We ran RPBE on GeSiS4 (I-4, No. 82) (+2.4% uniaxial deformation along [110]) and found that its energy relative to the unstrained cell is 0.723 meV/atom and its uniaxial stress, positive in tension is 0.547 GPa.
We ran GGA-PBEsol on InBNP (P3m1, No. 156) and found that its lowest optical phonon at the zone centre (negative if imaginary) is 127.7 cm⁻¹.
We ran PET-MAD-S 1.6 (machine-learned potential) on ScInB2O6 (R-3, No. 148) (-2.4% uniaxial deformation along [1-100]) and found that its volume is 10.2 Å³/atom.
We ran GFN1-xTB (tight binding) on GeSi3 (P3m1, No. 156) (biaxial ε_∥ = +2.4%, (0001) plane) and found that its volume is 23.4 Å³/atom.
When Ti3Nb3Al2C4 (P3m1, No. 156) (biaxial ε_∥ = +0.5%, (0001) plane) is calculated with GGA-PBEsol, the lattice constant a is 3.091 Å, the lattice constant c is 18.58 Å, the density is 5.662 g/cm³, the mean distance to the nearest neighbour is 2.255 Å, the shortest distance from Nb to its first shell of neighbours is 2.138 Å and the longest distance from Nb to its first shell of neighbours is 2.145 Å.
We ran PET-OMat-S (machine-learned potential) on CdHgZnS3 (P3m1) and found that its shear modulus (Hill average) is 20.34 GPa, its Young's modulus (Hill average) is 54.35 GPa, its elastic constant C11 is 84.13 GPa, its elastic constant C12 is 38.40 GPa, its elastic constant C13 is 37.49 GPa and its elastic constant C33 is 103.0 GPa.
When NaSc2CuO4 (C2/m, No. 12) is calculated with GGA-PBEsol, the calculated smallest direct gap is 2.877 eV.
We ran r²SCAN on Pb3STe2 (I4/mmm, No. 139) (biaxial ε_∥ = +1.6%, (001) plane) and found that its hole mass (harmonic mean over directions) is 0.159 m_e, its energy relative to the unstrained cell is 5.843 meV/atom and its mean in-plane stress, positive in tension is 1.762 GPa.
We ran MACE-MPA-0 (machine-learned potential) on MgCdZn2O4 (Amm2) (+2% uniaxial strain along [100]) and found that its energy relative to the unstrained cell is 1.651 meV/atom and its uniaxial stress, positive in tension is 1.890 GPa.
When L12 Fe3Ga (Pm-3m) (-1.5% uniaxial strain along [001]) is calculated with WC, the magnetic moment is 1.70 μB/atom.
In experiments on CdSe (P63mc), the volume is 28.05 Å³/atom (diffraction). When wurtzite CdSe (P63mc, No. 186) is calculated with r²SCAN, the volume is 28.9 Å³/atom.
As measured, KI (Fm-3m) has a highest zone-centre phonon of 101 cm⁻¹ (film, far-infrared transmission). When KI (P63/mmc, No. 194) (1 GPa) is calculated with MACE-MPA-0 (machine-learned potential) (remark: without LO-TO splitting), the highest zone-center phonon is 136 cm-1.
We ran GGA-PBEsol on GeSi2O6 (C222, No. 21) (6 GPa) and found that its longest distance from Si to its first shell of neighbours is 1.616 Å and its change in volume is -4.998 %.
When CaMnBi2 (I-4m2, No. 119) is calculated with GGA-PBE, the magnetic moment is 0.00 μB/atom.
We ran GGA-PBE on SiSn (F-43m) and found that its energy relative to the R-3m structure is -93.52 meV/atom.
We ran GGA-PBE on Fe3In (Pm-3m, No. 221) and found that its bulk modulus is 148 GPa.
When MoSbF (P-6m2, No. 187) is calculated with MS2, the magnetic moment is 0.08 μB/atom.
We ran PW91 on Na6PBi (P-6m2) and found that its volume is 28.0 Å³/atom.
Experiment gives unstrained Au3Cu (ordered L1_2, Pm-3m) a band gap of 0 eV (metallic, no gap). We ran WC on Au3Cu (Pm-3m, No. 221) (+1% uniaxial deformation along [001]) and found that its calculated band gap is 0.00 eV.
We ran LAK on Sc2Y3In3O12 (R3, No. 146) and found that its calculated band gap is 3.91 eV.
We ran SevenNet-0 (machine-learned potential) on LaAlSi (I41md) (+2.4% biaxial strain in the (001) plane) and found that its volume is 23.5 Å³/atom.
When a 2D slab of Hf3S4Se2 (-0.5% in-plane uniaxial strain perpendicular to the shortest lattice vector) is calculated with GGA-PBE (remark: doubtful), the electron effective mass is 0.40 m_e.
When Cs2O (Pnnm) is calculated with SevenNet-l3i5+D3(BJ) (machine-learned potential) (remark: doubtful: it relaxed to a cell whose proportions differ from the given one's by over 8%), the energy relative to the R-3m structure is 59.22 meV/atom.
We ran GGA-PBEsol on Co2Ni2GeSi3 (Pm) (+2% uniaxial strain along [001], other dimensions held) and found that its mean distance to the nearest neighbour is 2.283 Å, its shortest distance from Si to its first shell of neighbours is 2.248 Å and its longest distance from Si to its first shell of neighbours is 2.679 Å.